orthorhombic BaMn2S3 [Cmcm, orthorhombic] / r2SCAN / volume per atom: 23.7 Å^3/atom
monoclinic ordered Hg0.8Cd0.2O [C2, monoclinic] / HSE06+D3 / computed minimum direct energy gap: 1.70 eV / mass per unit volume: 11.06 g/cm³
orthorhombic copper(I) tetrathiophosphate [Pmn21, orthorhombic] / r2SCAN+D3 / volume per atom: 16.8 Å^3/atom [measured: volume 17.52 Å³/atom (diffraction)]
triclinic (P3N3Br6)(Br2) [P1, triclinic] / r2SCAN / net magnetic moment μ: 0.00 Bohr magnetons per atom
Co2Al5 [P63/mmc] / r2SCAN / ΔHf: -0.41 eV atom⁻¹ [measured: formation enthalpy -290 kJ/mol (experimental value quoted from de Boer et al.)]
tetragonal YFe [I41/amd, tetragonal] / r2SCAN / ΔHf: 0.12 eV atom⁻¹
monoclinic KFeSe2 [C2/c, monoclinic] / r2SCAN / largest atom-resolved magnetic moment: 3.33 μ_B / saturation magnetization: 0.00 T [measured: ordered moment 3 μB (powder, for Fe, neutron diffraction)]
monoclinic MoBr2Cl [C2/c, monoclinic] / r2SCAN+U+rVV10 / mass per unit volume: 4.74 g/cm³ / decomposition energy (negative if stable): 96 meV/atom
orthorhombic PtBiSb [Pca21, orthorhombic] / r2SCAN+rVV10 / mass per unit volume: 12.10 g/cm³ / decomposition energy (negative if stable): 11 meV/atom / cohesive energy: 4.21 eV atom⁻¹ / total density of states (TDOS) at EF: 0.18 per eV per atom
monoclinic Cu3(TeO3)2Br2 [C2/m, monoclinic] / PBEsol+DMFT at 600 K / magnetic-ion contribution to the states at the poorer edge of that gap: 55 %
MgPt2Bi [Fm-3m] / r2SCAN / net magnetic moment μ: 0.00 Bohr magnetons per atom
MnOCl [P21/m] / r2SCAN+U / mass per unit volume: 3.39 g/cm³ / decomposition energy (negative if stable): 53 meV/atom
LiCuO2 [C2/m] / r2SCAN+rVV10 / mass per unit volume: 4.66 g/cm³ / decomposition energy (negative if stable): 30 meV/atom / cohesive energy: 4.15 eV atom⁻¹
monoclinic Cr3O4(OH)2 [C2/m, monoclinic] / r2SCAN+U / net magnetic moment μ: 0.73 Bohr magnetons per atom
delafossite silver iron oxide [R-3m, rhombohedral] / r2SCAN+U / largest atom-resolved magnetic moment: 4.00 μ_B / saturation magnetization: 0.00 T
trigonal Na3AuV2O4 [P-3m1, trigonal] / PBE / mass per unit volume: 5.83 g/cm³ / decomposition energy (negative if stable): 107 meV/atom / cohesive energy: 4.62 eV atom⁻¹ / total density of states (TDOS) at EF: 0.45 per eV per atom
monoclinic yttrium metaborate [C2, monoclinic], no spin / r2SCAN / mass per unit volume: 3.05 g/cm³ / cohesive energy: 6.90 eV atom⁻¹
monoclinic BaCuS2 [P21/c, monoclinic] / r2SCAN / mass per unit volume: 4.85 g/cm³ / cohesive energy: 4.21 eV atom⁻¹
Mo5O14Cl2 [Cm] / r2SCAN+rVV10 / bulk modulus B: 39 GPa
orthorhombic ordered K0.5Na0.5F [Pnma, orthorhombic] / r2SCAN / ΔHf: -2.89 eV atom⁻¹
trigonal MoReN [P3m1, trigonal] / r2SCAN / volume per atom: 11.6 Å^3/atom
rhombohedral YIn3Cl6 [R3, rhombohedral] / PBE / mass per unit volume: 3.05 g/cm³ / decomposition energy (negative if stable): -2 meV/atom / cohesive energy: 3.44 eV atom⁻¹
cubic dicalcium nitride hydride [Fd-3m, cubic] / r2SCAN / mass per unit volume: 2.48 g/cm³ / decomposition energy (negative if stable): -44 meV/atom / cohesive energy: 3.77 eV atom⁻¹
YCd(CO3)2 [R-3] / r2SCAN (remark: the magnetic order is undecided) / net magnetic moment μ: 0.06 Bohr magnetons per atom